First-principles data

According to HSE06@PBE, fluorite-type SrCl2 (space group Fm-3m) has a computed bandgap energy of 6.47 eV. Experiment gives SrCl2 (Fm-3m) a band gap of 7.5 eV.
According to DFT-PBE, ordered InP0.8As0.2 (space group Imm2) (+3% uniaxial strain along [010], other dimensions held) has a ΔE vs. the undeformed cell of 7.428 meV per atom and a uniaxial stress (tension positive) of 2.849 GPa.
At the DFT-PBEsol level, β-Si3N4 (space group P6_3/m) (at 3 GPa) shows a lattice parameter along the a axis of 7.595 angstrom, a lattice parameter c of 2.900 angstrom, a crystal density of 3.215 g/cm^3, an average nearest-neighbour interatomic distance of 1.730 angstrom, a shortest Si–neighbor distance in the first coordination shell of 1.727 angstrom and a maximum distance from Si to its first-shell neighbors of 1.735 angstrom. When Si3N4 (β, P63/m) at ambient pressure is measured, the density is 3190 kg/m³ (theoretical pore-free density). When Si3N4 (β, hexagonal, P63/m) at ambient pressure is measured, a = 7.607, c = 2.909 Å.
At the DFT-PBEsol level, WO3 (space group Pm-3m) (-1.5% uniaxial strain along [110]) (remark: without LO-TO splitting) shows a highest-frequency Γ mode without LO–TO splitting of 590 cm-1.
At the DFT (LDA) level, MoSSe (space group P3m1) (+1.5% biaxial strain in the (0001) plane, other dimensions held) shows a conduction-band effective mass of 0.59 mₑ.
At the DFT-PBE level, Ti8Al4CN3 (space group P2/m) (+3% biaxial strain in the (001) plane, other dimensions held) (remark: doubtful: the average over energy may be far from the value at the Fermi level itself, and can even change the other way) shows a DOS within ~0.4 eV of EF of 0.473 states/eV per atom.
According to DFT (LDA), cubic CaZrO3 (space group Pm-3m) (remark: doubtful) has a direction-averaged hole mass mh (harmonic mean) of 1.255 mₑ.
At the rigid-ion Morse (force field) level, reidite (ZrSiO4) (space group I41/a) (-1% biaxial strain in the (100) plane) shows a volume per atom of 9.8 Å3/atom. In the lab, unstrained ZrSiO4 (I41/a) shows a volume of 9.81 Å³/atom (diffraction).
According to DFT-PBEsol, TiRe7 (space group P2/m) has a volume per atom of 14.7 Å3/atom.
According to Tersoff (force field), zinc-blende Si0.5Ge0.5 (at 2 GPa) has an enthalpy difference with respect to wurtzite of 0.000 meV per atom.
According to DFT (LDA), HfTi3Si4 (space group Pmmm) (at 2.5 GPa) has a DOS within ~0.2 eV of EF of 0.483 states/eV per atom.
At the DFT-PBEsol level, Pt2CoGe2 (space group Amm2) (at 2.5 GPa) shows a DOS within ~0.2 eV of EF of 0.528 states/eV per atom.